{"compound": "β-brass (ZnCu)", "method": "r²SCAN", "cell volume per atom [A^3/atom]": 12.5, "experiment": "volume 12.77 Å³/atom (diffraction)"}
{"compound": "Ca2ZrTiO6", "space_group": "P4mm", "method": "GGA-PBEsol", "GH [GPa]": 39.02, "aggregate Young's modulus Y (VRH) [GPa]": 104.5, "second-order elastic constant C11 [GPa]": 241.4, "second-order elastic constant C12 [GPa]": 77.09, "second-order elastic constant C13 [GPa]": 87.37}
{"compound": "SrHg2Si2", "space_group": "Imm2", "method": "GGA-PBE", "longest Si bond length in the first coordination shell [Å]": 2.767}
{"compound": "rhombohedral PdCa₄O₆", "space_group": "R3̄c, rhombohedral", "system": "(0001) in-plane biaxial strain of -2.4%", "method": "r²SCAN", "cell volume per atom [A^3/atom]": 12.3}
{"compound": "Ge5Si", "space_group": "P3m1", "system": "at 1.5 GPa", "method": "GGA-PBEsol", "cell volume per atom [A^3/atom]": 22.0}
{"compound": "rhombohedral CoIr", "space_group": "R3̄m, rhombohedral", "system": "+0.8% axial strain in the [112̄0] direction", "method": "PET-OMat-S (machine-learned potential)", "remark": "not the ground state", "ΔE vs. the undeformed cell [meV atom⁻¹]": 0.982, "axial stress under uniaxial loading (tensile positive) [GPa]": 2.994}
{"compound": "GeSe", "system": "2D sheet, in-plane εxx = εyy = -1%", "method": "GGA-PBEsol", "E_vac − E_VBM [eV]": 4.10}
{"compound": "rhombohedral SnGe₇", "space_group": "R3, rhombohedral", "system": "(0001) in-plane biaxial strain of +1.2%", "method": "GFN1-xTB (tight binding)", "average DOS within approximately ±0.2 eV of the Fermi level [states/eV per atom]": 0.376, "ΔE vs. the undeformed cell [meV atom⁻¹]": 2.273, "mean biaxial stress (tension positive) [GPa]": 1.145}
{"compound": "C15 TaV2", "space_group": "Fd-3m", "method": "PET-OMAD-S (machine-learned potential)", "remark": "without LO-TO splitting", "highest optical phonon frequency at Γ [cm^-1]": 387}
{"compound": "Sr2ZrHfO6", "space_group": "P4/mmm", "system": "at 8 GPa", "method": "GGA-PBEsol", "calculated min. direct gap [eV]": 3.700}
{"compound": "Cd2GeSiO6", "space_group": "R3", "system": "+0.8% uniaxial strain along [0001]", "method": "r²SCAN", "mean transverse normal strain [%]": -0.162}
{"compound": "siderite (FeCO3)", "space_group": "R-3c", "system": "-1.5% uniaxial strain along [1-100]", "method": "r²SCAN", "average DOS within approximately ±0.2 eV of the Fermi level [states/eV per atom]": 0.827, "spin polarisation near the Fermi level [%]": -100, "largest single-site spin moment (m_max) [Bohr magnetons]": 3.675, "ΔE vs. the undeformed cell [meV atom⁻¹]": 1.183, "axial stress under uniaxial loading (tensile positive) [GPa]": -2.371, "experiment": "unstrained FeCO3 (calcite type, R-3c): ordered moment 5 μB (for Fe, neutron diffraction)"}
{"compound": "monoclinic Pb₃Si₃Sb₈", "space_group": "Pm, monoclinic", "method": "PET-MAD-S 1.6 (machine-learned potential)", "cell volume per atom [A^3/atom]": 32.7}
{"compound": "monoclinic NbTaSe₅", "space_group": "Pm, monoclinic", "method": "GGA-PBEsol", "cell volume per atom [A^3/atom]": 27.6}
{"compound": "trigonal Fe₄VSc", "space_group": "P3̄m1, trigonal", "method": "GGA-PBE", "cell volume per atom [A^3/atom]": 12.9}
{"compound": "ZrSSe", "system": "2D sheet", "method": "PBE+SOC", "CBM depth below vacuum [eV]": 5.13}
{"compound": "orthorhombic W₂NbTaS₈", "space_group": "Cmmm, orthorhombic", "system": "sheared by +1.5% between the [001] and [100] axes", "method": "LDA", "average DOS within approximately ±0.4 eV of the Fermi level [states/eV per atom]": 0.441, "ΔE vs. the undeformed cell [meV atom⁻¹]": 0.975, "stress in shear [GPa]": 1.100}
{"compound": "tetragonal Ti₂PbSrO₆", "space_group": "P4/mmm, tetragonal", "method": "GGA-PBE", "remark": "doubtful", "me* [m₀]": 0.65}
{"compound": "trigonal TiCu₄Co₃", "space_group": "P3m1, trigonal", "method": "GGA-PBE", "average DOS within approximately ±0.2 eV of the Fermi level [states/eV per atom]": 0.663, "spin polarisation near the Fermi level [%]": -38.08, "largest single-site spin moment (m_max) [Bohr magnetons]": 1.638}
{"compound": "Ge3Si", "space_group": "P-6m2", "system": "-2% uniaxial strain along [0001]", "method": "GFN1-xTB (tight binding)", "ΔE vs. the undeformed cell [meV atom⁻¹]": 3.566, "axial stress under uniaxial loading (tensile positive) [GPa]": -2.422}
{"compound": "Sr4ZrTi3O12", "space_group": "Pmmm", "system": "at 6 GPa", "method": "GGA-PBEsol", "me* [m₀]": 0.58}
{"compound": "monoclinic Sc₂Sn₂SeTe₄", "space_group": "Cm, monoclinic", "method": "PET-MAD-S 1.6 (machine-learned potential)", "ΔEf [eV/atom]": -0.93}
{"compound": "hexagonal Ti₂Ba₂Se₃Te₃", "space_group": "P6̄m2, hexagonal", "method": "r²SCAN", "average DOS within approximately ±0.2 eV of the Fermi level [states/eV per atom]": 0.385}
{"compound": "BiSbTe₃", "system": "2D sheet, in-plane εxx = εyy = -1%", "method": "PBEsol+D3(BJ)", "CBM depth below vacuum [eV]": 3.98}
{"compound": "Zn3SeTe2", "space_group": "C2/m", "method": "PET-MAD-S 1.6 (machine-learned potential)", "ΔEf [eV/atom]": -0.34}
{"compound": "orthorhombic Pb₃SnS₄", "space_group": "Cmmm, orthorhombic", "method": "GGA-PBEsol", "cell volume per atom [A^3/atom]": 25.2}
{"compound": "GeSi3", "space_group": "P3m1", "method": "r²SCAN", "lowest Γ-point phonon frequency excluding acoustic modes (imaginary reported as negative) [cm^-1]": 93.63}
{"compound": "trigonal HfTi₂CN₂", "space_group": "P3m1, trigonal", "method": "vdW-DF-cx", "average DOS within approximately ±0.2 eV of the Fermi level [states/eV per atom]": 0.358}
{"compound": "monoclinic AgNaH₂O₂", "space_group": "Pm, monoclinic", "method": "GGA-PBE", "a [Å]": 3.414, "lattice parameter b [Å]": 3.497, "lattice constant c [Å]": 5.934, "density [g/cc]": 3.961, "average nearest-neighbor distance ⟨dNN⟩ [Å]": 1.457, "conventional unit cell angle β [degrees]": 102.7}
{"compound": "rhombohedral Hg₅STe₄", "space_group": "R3m, rhombohedral", "method": "MACE-MPA-0 (machine-learned potential)", "remark": "without LO-TO splitting", "highest optical phonon frequency at Γ [cm^-1]": 223}
{"compound": "monoclinic SnZrS₂Se₂", "space_group": "C2, monoclinic", "system": "+3% [010] uniaxial strain, lateral dimensions fixed", "method": "PBE0@PBE", "calculated min. direct gap [eV]": 2.700}
{"compound": "tetragonal Ti₂PtRh", "space_group": "P4/mmm, tetragonal", "method": "GGA-PBE", "average DOS within approximately ±0.2 eV of the Fermi level [states/eV per atom]": 1.180, "⟨vF⟩ [10⁵ m/s]": 3.468}